Calculated properties

Within SevenNet-l3i5 (machine-learned potential), kesterite Cu₂ZnGeTe₄ (ε_[100] = +1%, uniaxial) (remark: without LO-TO splitting) is found to have a highest Γ-point phonon frequency of 209 cm-1.
InSbO₂ [P6₃/mmc] was studied in DFT-r2SCAN (remark: without LO-TO splitting), where its highest Γ-point phonon frequency equals 526 cm-1.
Na₄AuHCl₂ [P2/m] was studied in DFT-HSE06 (remark: without LO-TO splitting), where its highest Γ-point phonon frequency equals 462 cm-1.
Y2Si3 [Fdd2] was studied in PET-OMAD-S (machine-learned potential) (remark: without LO-TO splitting), where its highest Γ-point phonon frequency equals 330 cm-1.
Within r²SCAN+D3(BJ), Bi₂STeCl₂ [P3m1] (remark: without LO-TO splitting) is found to have a highest Γ-point phonon frequency of 249 cm-1.
LaAlSe₂ [P2₁] (using the LaGaSe₂ cell parameters) was studied in DFT-r2SCAN (remark: without LO-TO splitting), where its highest Γ-point phonon frequency equals 315 cm-1.
Within DFT-r2SCAN, CsCdTlF₄ [I4mm] (using the CsMgTlF₄ cell parameters) (remark: without LO-TO splitting) is found to have a highest Γ-point phonon frequency of 623 cm-1.
Within DFT-PBEsol, Hg₂OS [Cm] (using the Cd₂OS cell parameters) (remark: without LO-TO splitting) is found to have a highest Γ-point phonon frequency of 443 cm-1.
Within DFT-r2SCAN, KN3 [R-3m] (+2.25% shear strain between [1-100] and [11-20]) (remark: without LO-TO splitting) is found to have a highest Γ-point phonon frequency of 2146 cm-1. When unstrained KN3 (I4/mcm) is measured, the highest zone-centre phonon is 2002 cm⁻¹ (infrared).
CdSn₂Se₂Te [P3m1] (-3% biaxial strain parallel to (0001)) was studied in PET-MAD-S 1.6 (machine-learned potential) (remark: without LO-TO splitting), where its highest Γ-point phonon frequency equals 162 cm-1.
monoclinic NiTi (ε_[100] = +1%, uniaxial) was studied in DFT-HSE06 (remark: without LO-TO splitting), where its highest Γ-point phonon frequency equals 259 cm-1.
Within DFT (LDA), InAl3P3Sb [Pmm2] (remark: without LO-TO splitting) is found to have a highest Γ-point phonon frequency of 424 cm-1.
Within rVV10, cinnabar (HgS) [P3₂21] (+0.8% biaxial strain parallel to (11-20)) (remark: without LO-TO splitting) is found to have a highest Γ-point phonon frequency of 310 cm-1. When unstrained HgS (P3121) is measured, the highest zone-centre phonon is 342 cm⁻¹ (Raman and infrared spectroscopy).
AgSnSb2 [Cmmm] was studied in DFT-HSE06 (remark: without LO-TO splitting), where its highest Γ-point phonon frequency equals 130 cm-1.
Within DFT-r2SCAN, SrAu₂Ga [C2/m] (using the SrCu₂Ga cell parameters) (remark: without LO-TO splitting) is found to have a highest Γ-point phonon frequency of 222 cm-1.
Within DFT-PBEsol, Ga2AlAsSb2 [Imm2] (remark: without LO-TO splitting) is found to have a highest Γ-point phonon frequency of 324 cm-1.
Within DFT-HSE06, Hf₂MoCu [P4/mmm] (remark: without LO-TO splitting) is found to have a highest Γ-point phonon frequency of 203 cm-1.
Within MACE-MPA-0 (machine-learned potential), Zr4In2BO [P-3m1] (remark: without LO-TO splitting) is found to have a highest Γ-point phonon frequency of 421 cm-1.
beta-Si₃N₄ was studied in DFT-r2SCAN (remark: without LO-TO splitting), where its highest Γ-point phonon frequency equals 1069 cm-1. In experiments on it, the highest zone-centre phonon is 1047 cm⁻¹ (Raman).
Within DFT-r2SCAN, AlInGa2As3Sb [Amm2] (+4.5% biaxial strain in the (001) plane, other dimensions held) (remark: without LO-TO splitting) is found to have a highest Γ-point phonon frequency of 287 cm-1.
Within DFT (LDA), SrNi₂Cd [R-3m] (remark: without LO-TO splitting) is found to have a highest Γ-point phonon frequency of 254 cm-1.
Within PET-OMAD-S (machine-learned potential), Ag₂CdGeTe₂Se₂ [C2] (-0.75% biaxial strain parallel to (100)) (remark: without LO-TO splitting) is found to have a highest Γ-point phonon frequency of 250 cm-1.
In₄Sb₃P [Cm] was studied in DFT-PBEsol (remark: without LO-TO splitting), where its highest Γ-point phonon frequency equals 281 cm-1.
Within DFT-PBEsol, MgHg3Se2Te2 [Cmm2] (remark: without LO-TO splitting) is found to have a highest Γ-point phonon frequency of 281 cm-1.